{"compound": "PbZnS₂", "space_group": "P4mm", "method": "r2SCAN meta-GGA", "formation energy from the elements [eV atom⁻¹]": -0.47}
{"compound": "ScAsO₄", "space_group": "I-4", "method": "r2SCAN meta-GGA", "formation energy from the elements [eV atom⁻¹]": -2.33}
{"compound": "Al₄YInN₆", "space_group": "Cm", "method": "DFT (PBEsol)", "formation energy from the elements [eV atom⁻¹]": -1.17}
{"compound": "GaPO₄", "space_group": "I-4", "lab value": "GaPO4 (trigonal, P3121): formation enthalpy = -1413 kJ/mol", "method": "r2SCAN meta-GGA", "formation energy from the elements [eV atom⁻¹]": -2.31}
{"compound": "NbWSSe₃", "system": "nanosheet", "method": "r2SCAN meta-GGA", "remark": "doubtful: it includes the strain energy of another functional's geometry", "formation energy from the elements [eV atom⁻¹]": -0.82}
{"compound": "spinel Si₃N₄", "lab value": "formation enthalpy = -776 kJ/mol (powder, oxide melt drop solution calorimetry)", "method": "DFT (PBE)", "formation energy from the elements [eV atom⁻¹]": -0.95}
{"compound": "ordered Cd₀.₅Hg₀.₅Te", "space_group": "R3m", "method": "r2SCAN meta-GGA", "formation energy from the elements [eV atom⁻¹]": -0.38}
{"compound": "GaScO₃", "space_group": "R32", "method": "MACE-MPA-0 (machine-learned potential)", "formation energy from the elements [eV atom⁻¹]": -2.79}
{"compound": "TaNbP2", "space_group": "C2", "method": "SCAN", "remark": "doubtful: it includes the strain energy of another functional's geometry", "formation energy from the elements [eV atom⁻¹]": -1.02}
{"compound": "Pt5Se4", "space_group": "P21/c", "lab value": "formation enthalpy = -63.4 kcal/mol (298 K)", "method": "TPSS", "remark": "doubtful: it includes the strain energy of another functional's geometry", "formation energy from the elements [eV atom⁻¹]": -0.22}
{"compound": "calcite-type FeBO3", "space_group": "R-3c", "method": "LAK", "remark": "doubtful: it includes the strain energy of another functional's geometry", "formation energy from the elements [eV atom⁻¹]": -2.24}
{"compound": "CdBiS2Br", "space_group": "C2/m", "method": "DFT (PBE)", "formation energy from the elements [eV atom⁻¹]": -0.61}
{"compound": "Al4HfGeSi2O14", "space_group": "Cm", "method": "MACE-MPA-0 (machine-learned potential)", "formation energy from the elements [eV atom⁻¹]": -2.94}
{"compound": "HgCs₄P₂", "space_group": "R-3m", "method": "DFT-LDA", "remark": "doubtful: it includes the strain energy of another functional's geometry", "formation energy from the elements [eV atom⁻¹]": -0.43}
{"compound": "TaCoSi2", "space_group": "Pmmm", "method": "DFT (PBEsol)", "formation energy from the elements [eV atom⁻¹]": -0.31}
{"compound": "Cu2GaAlO4", "space_group": "P-3m1", "method": "SevenNet-0 (machine-learned potential)", "formation energy from the elements [eV atom⁻¹]": -1.73}